{"formula": "Cr5Ir6Si", "sg": "Immm", "xc": "r2SCAN meta-GGA", "Vzz(Si) [×10²¹ V/m²]": 0.91, "EFG asymmetry parameter η at the Si site": 0.52}
{"formula": "CaAc2ZrO6", "sg": "P21/c", "xc": "r2SCAN shifted to the HSE06 gap", "E_onset (direct absorption, α = 1/μm) [eV]": 6.27, "calculated energy difference ΔE (absorption onset minus band gap) [eV]": 0.19, "E_onset (direct absorption, α = 10/μm) [eV]": 6.50, "direct absorption coefficient at 589 nm [per μm]": 0.00, "limiting efficiency of a 0.5-micrometre-thick solar cell based on the direct absorption spectrum [%]": 0.0}
{"formula": "CuMg15", "sg": "P-6m2", "xc": "r2SCAN meta-GGA", "cell volume per atom [Å3/atom]": 22}
{"formula": "P2Rh2Sc", "sg": "I4/mmm", "xc": "r2SCAN meta-GGA", "per-atom electron population of the occupied Sc(3d) states": 1.9, "occupied Sc 3d band center relative to the Fermi level [eV]": -2.83, "per-atom electron population of the occupied Rh(4d) states": 8.4, "occupied Rh 4d band center relative to the Fermi level [eV]": -3.79, "per-atom electron population of the occupied P(3p) states": 3.5, "occupied P 3p band center relative to the Fermi level [eV]": -5.95}
{"formula": "Cl6MnRbRh", "sg": "P312", "xc": "HSE06 hybrid DFT", "max. abs. magnetic moment per Mn atom (within atomic spheres) [Bohr magnetons]": 4.49}
{"formula": "AgGeF6", "sg": "P-1", "xc": "HSE06 hybrid DFT", "calculated smallest direct gap [eV]": 3.12}
{"formula": "Co2S3V", "sg": "P21/m", "xc": "r2SCAN+rVV10", "mean Co Bader volume [Å^3]": 11.3, "mean V Bader volume [Å^3]": 9.4, "mean S Bader volume [Å^3]": 23.2}
{"formula": "Ca3Pd", "sg": "Cmcm", "xc": "r2SCAN meta-GGA", "ρλ product along the least favorable axis [×10⁻¹⁶ Ω m²]": 40.5}
{"formula": "AcAsO", "sg": "Cmcm", "xc": "r2SCAN meta-GGA", "As–As nearest-neighbor distance [angstrom]": 2.46, "Ac–O nearest-neighbor distance [angstrom]": 2.47}
{"formula": "Ga4La", "sg": "Imma", "xc": "r2SCAN meta-GGA", "intensity reflection coefficient at 450 nm [%]": 67, "intensity reflection coefficient at 550 nm [%]": 72, "intensity reflection coefficient at 633 nm [%]": 72, "intensity reflection coefficient at 650 nm [%]": 73}
{"formula": "C8H5NO8U", "sg": "C2/c", "xc": "r2SCAN+rVV10", "E(VB) − E(VB−1) [eV]": 0.21}
{"formula": "S3Sc2Y", "sg": "Immm", "xc": "r2SCAN meta-GGA", "per-atom electron population of the occupied Y(4d) states": 2.3, "per-atom electron population of the occupied Sc(3d) states": 2.0, "occupied Sc 3d band center relative to the Fermi level [eV]": -3.46, "per-atom electron population of the occupied S(3p) states": 4.7, "occupied S 3p band center relative to the Fermi level [eV]": -5.62}
{"formula": "C5H9NO", "sg": "P21/c", "xc": "r2SCAN+rVV10", "CBM effective mass [m_0]": 2.80}
{"formula": "BGdNi4", "sg": "P6/mmm", "xc": "r2SCAN meta-GGA", "Ni–B nearest-neighbor distance [angstrom]": 2.03, "Ni–Ni nearest-neighbor distance [angstrom]": 2.47, "Gd–Ni nearest-neighbor distance [angstrom]": 2.87}
{"formula": "Cl2LaO2U", "sg": "P4mm", "xc": "r2SCAN+U shifted to the HSE06 gap", "n(0)": 2.08, "ε∞": 4.32, "refractive index n (λ = 589 nm)": 2.17, "long-wavelength Δn": 0.058, "birefringence Δn at 589 nm": 0.068, "E_onset (direct absorption, α = 1/μm) [eV]": 2.37}
{"formula": "B1 MgO", "xc": "r2SCAN meta-GGA", "r2SCAN band gap without spin-orbit coupling [eV]": 5.68, "observed": "band gap = 7.83 eV (rock salt)"}